LDA predicts that SrRu2As2 (space group I4/mmm, #139) (-2% uniaxial strain along [100]) has a volume of 18.6 Å³ per atom.
GFN1-xTB (tight binding) predicts that Sn5SiGe6 (space group P31m, #157) has a volume of 27.2 Å³ per atom.
PBE predicts that TaNb2P3 (space group P-3m1, #164) has a volume of 16.3 Å³ per atom.
Experimentally, Bi2S3 (Pnma) has a volume of 25.36 Å³/atom (diffraction). r²SCAN+D4 predicts that Bi2S3 (space group R-3m, #166) has a volume of 26.3 Å³ per atom.
PBEsol predicts that Mn3CuN (space group P-4m2, #115) has a volume of 10.6 Å³ per atom.
r2SCAN predicts that MgCdZnO3 (space group P2_1, #4) (-3% biaxial strain in the (001) plane) has a volume of 12.8 Å³ per atom.
In experiments on SiO2 (P3221), the volume is 12.56 Å³/atom (diffraction). non-SCC DFTB (tight binding) predicts that SiO2 (space group Cmce, #64) has a volume of 16.5 Å³ per atom.
PBE predicts that Cd3Al (space group I4/mmm, #139) (at 8 GPa) has a volume of 19.0 Å³ per atom.
MACE-MPA-0 (machine-learned potential) gives ScCrH2 (space group Pmmm, #47) (-1% uniaxial strain along [001]) a volume of 10.4 Å³ per atom.
PBE gives BaRu2P2 (space group I4/mmm, #139) a volume of 20.1 Å³ per atom.
In the lab, unstrained HfGeO4 (I41/a) shows a volume of 10.34 Å³/atom (diffraction). PBEsol predicts that HfGeO4 (space group Cmmm) (-0.8% biaxial strain in the (010) plane) has a volume of 10.8 Å³ per atom.
PBEsol predicts that zinc-blende Si0.5Sn0.5 has a volume of 26.9 Å³ per atom.
PBE gives PtCoAl2 (space group P4/mmm, #123) a volume of 13.2 Å³ per atom.
PET-OMAD-S (machine-learned potential) gives ordered Ge0.3Si0.7 (space group Imm2, #44) (-1.5% biaxial strain in the (001) plane) a volume of 20.4 Å³ per atom.
PBE gives BaNCTeCl (space group P2_1/m, #11) a volume of 28.5 Å³ per atom.
Measurements on unstrained NaF (Fm-3m) find a volume of 12.49 Å³/atom (341 K, diffraction). MACE-MPA-0 (machine-learned potential) predicts that villiaumite (NaF) (-1% uniaxial strain along [110]) has a volume of 13.2 Å³ per atom.
PBE predicts that Fe3SSe2 (space group P-6m2, #187) has a volume of 15.2 Å³ per atom.
PET-OMat-S (machine-learned potential) predicts that ordered In0.25Ga0.75P0.75As0.25 (space group Cm, #8) (-1% biaxial strain in the (001) plane) has a volume of 22.6 Å³ per atom.
PBEsol gives SnS2 (space group Fd-3m, #227) a volume of 23.1 Å³ per atom.
PBEsol gives ordered Ba0.5Sr0.5HfO3 (space group P4/mmm, #123) (P4/mmm order with 67% unlike pairs) a volume of 14.0 Å³ per atom.
When MoP (P-6m2) is measured, the volume is 14.35 Å³/atom (diffraction). rSCAN predicts that WC-type MoP has a volume of 14.4 Å³ per atom.
PET-OMAD-S (machine-learned potential) gives ordered LiTa0.5Nb0.5O3 (space group Amm2, #38) (+3% biaxial strain in the (100) plane) a volume of 14.5 Å³ per atom.
PBE predicts that In5GaAlN7 (space group R3m, #160) has a volume of 14.7 Å³ per atom.
In experiments on NiSi (Pnma), the volume is 12.09 Å³/atom (diffraction). r2SCAN gives MnP-type NiSi (space group Pnma) a volume of 11.9 Å³ per atom.